Computed values

| Crystal | Space group | lab value | Theory | V/N [A^3/atom] |
|---|---|---|---|---|
| Ag$_2$PtRhBa$_8$ | P2/m, #10 | - | r2SCAN meta-GGA | 46.9 |
| AuCu3-type Sn$_3$Th | - | volume 26.31 Å³/atom (diffraction) | r2SCAN meta-GGA | 26.7 |
| SrRhPdAs2 | I-4m2 | - | r2SCAN meta-GGA | 19.7 |
| TlGeVBr6 | P312 | - | r2SCAN+U+rVV10 | 32.1 |